DFT results

PbZnCuAgSe<sub>4</sub> in #82 by LDA (remark: doubtful: it includes the strain energy of another functional's geometry) → heat of formation -0.24 eV per atom
CaCdCu4O6 in Pmm2, +1.5% biaxial strain in the (100) plane by HSE12s → N(E) within ~0.4 eV of E<sub>F</sub> 0.210 states/eV per atom, E(ε) − E(0) 1.987 meV atom⁻¹, mean in-plane stress σ<sub>∥</sub> (positive = tensile) 1.750 GPa
MgNi2Ga in P63/mmc by HSE06 → N(E) within ~0.2 eV of E<sub>F</sub> 0.357 states/eV per atom
Ga<sub>4</sub>TeS<sub>3</sub>H<sub>4</sub> in #1 by rVV10 → B<sub>0</sub> 17 GPa
strontium germanide (Sr<sub>2</sub>Ge) in #225, -1% uniaxial strain parallel to [111] by MN12-SX → calculated lowest direct band-gap energy E<sub>dir</sub> 0.839 eV
Ru-Ni-Cu-Al compound RuNiCuAl<sub>3</sub> in #99 by HSE06 → cell volume per atom 12.8 Å^3/atom
Zr<sub>4</sub>C<sub>2</sub>AsSe in #187 by HSE12s+SOC → calculated bandgap energy 0.00 eV
monoclinic Ge₅SSeTe₃ in Cm, +1% biaxial strain in the (001) plane by PET-OMAD-S (machine-learned potential) → frequency of the lowest Γ-point optical mode (negative values denote imaginary frequencies) 41.86 1/cm
NaCl-type MgSe, -3% uniaxial strain parallel to [111] by r2SCAN → cell volume per atom 20.1 Å^3/atom
CdIrZn2 in I-4m2 by HSE06 → N(E) within ~0.2 eV of E<sub>F</sub> 0.268 states/eV per atom, average Fermi velocity 7.950 10⁵ m/s
triclinic AgSeO₄ in P1̄ by PBEsol → B<sub>0</sub> 22 GPa
vanadium tin oxide (VSnO<sub>4</sub>) in #65 by PBEsol → maximum local spin moment 0.852 Bohr magnetons
indium gallium antimonide (InGa<sub>2</sub>Sb<sub>3</sub>) in #20 by r2SCAN → theoretical density 5.559 g/cc, mean distance to the closest neighbouring atom 2.688 Å, cell parameter a 6.284 Å, cell length b 18.78 Å, c-axis lattice parameter 6.271 Å, mean bond length between the Sb site and its 4 nearest neighbours 2.718 Å
Zn<sub>4</sub>Se<sub>2</sub>STe in #6 by HSE06 → hole eff. mass (directional harmonic avg.) 0.322 mₑ
indium aluminum arsenide (InAl<sub>3</sub>As<sub>4</sub>) in #121 by r2SCAN → frequency of the highest optical mode at Γ in the computed cell 373.1 1/cm
CuGeSbTe in R3m, +3.6% shear strain between [0001] and [11-20] by r2SCAN → N(E) within ~0.2 eV of E<sub>F</sub> 0.180 states/eV per atom, average Fermi velocity 4.910 10⁵ m/s, E(ε) − E(0) 2.692 meV atom⁻¹, shear component of the stress tensor 0.875 GPa
zircon-type VLuO<sub>4</sub> by DD-r²SCANH → calculated bandgap energy 5.43 eV [lab value: band gap 3.87 eV (luminescence excitation spectra)]
K2PtSeS in C2/c by EV93 → calculated bandgap energy 1.32 eV
SbO<sub>2</sub> in #12 by rVV10 → cell volume per atom 14.8 Å^3/atom [lab value: SbO2 (Pna21): volume 12.81 Å³/atom (diffraction)]
MgSr<sub>2</sub>SbAs in #36 by r2SCAN → average distance d<sub>avg</sub> from As to the 2 nearest atoms 2.678 Å
beryllium zinc selenide (BeZnSe<sub>2</sub>) in #115, +1% uniaxial strain parallel to [001] by HSE06+BSE → refractive index at 589 nm including excitonic effects 2.736
barium zirconium oxide (BaZrO<sub>3</sub>) in #140, under +1.5% shear between [110] and [001] by LDA → E(ε) − E(0) 0.714 meV atom⁻¹, shear component of the stress tensor 1.169 GPa
titanium niobium germanide (TiNbGe) in #139 by HSE06 → frequency of the lowest Γ-point optical mode (negative values denote imaginary frequencies) 122.0 1/cm
PbZnAuCuSe<sub>4</sub> in #82, fixed CuAuZnGeSe<sub>4</sub> cell by r2SCAN (remark: without LO-TO splitting) → highest phonon wavenumber at q = 0 (without LO–TO splitting) 245 1/cm